DFT results

Task: estimate the PET-OMat-S (machine-learned potential) result for AgCuSn2 (P-3m1).
Answer: K0 59 GPa

Task: estimate the DFT-PBE result for KHgCl3 (Pm-3m).
Answer: K0 29 GPa

Task: estimate the PET-MAD-S 1.6 (machine-learned potential) result for AsCu3S3 (R3c).
Answer: K0 46 GPa

Q: What does SevenNet-l3i5 (machine-learned potential) give for B2 AlNi?
A: The K0 is 163 GPa.
In experiments on it, the bulk modulus is 158 GPa.

Q: What does EAM (force field) give for CoCu (P-6m2)?
A: The K0 is 141 GPa.

Task: estimate the DFT (LDA) result for cubic diamond (C).
Answer: K0 469 GPa
When it is measured, the bulk modulus is 442 GPa (diamond, isothermal).

Q: What does MACE-MPA-0 (machine-learned potential) give for ordered Mg0.4Zn0.6O (Imm2)?
A: The K0 is 125 GPa.

Task: estimate the MACE-MPA-0 (machine-learned potential) result for TiTa2NbCo8 (R3m).
Answer: K0 223 GPa

Task: estimate the PET-OMAD-S (machine-learned potential) result for Ta2HfW2C5 (C2/m).
Answer: K0 301 GPa

Task: estimate the PET-MAD-S 1.6 (machine-learned potential) result for In4GaN5 (R-3m).
Answer: K0 196 GPa

Task: estimate the PET-MAD-S 1.6 (machine-learned potential) result for ordered Zr0.5Hf0.5Si (P21/m).
Answer: K0 135 GPa

Task: estimate the MACE-MPA-0 (machine-learned potential) result for Co5Pd3SiGe3 (P3m1).
Answer: K0 160 GPa

Task: estimate the PBE+D3(BJ) result for β-GaSe (P63/mmc).
Answer: K0 31 GPa
In experiments on GaSe (P-6m2), the bulk modulus is 34 GPa (give or take 2, by compression).

Q: What does MACE-MPA-0+D3(BJ) (machine-learned potential) give for ordered GaP0.5As0.25Sb0.25 (P-42m)?
A: The K0 is 74 GPa.

Q: What does PET-OMAD-S (machine-learned potential) give for C3NTi4 (Pm-3m) (on the lattice of Hf4C3N)?
A: The K0 is 112 GPa.

Task: estimate the DFT-r2SCAN result for AlLa3 (Pm-3m).
Answer: K0 39 GPa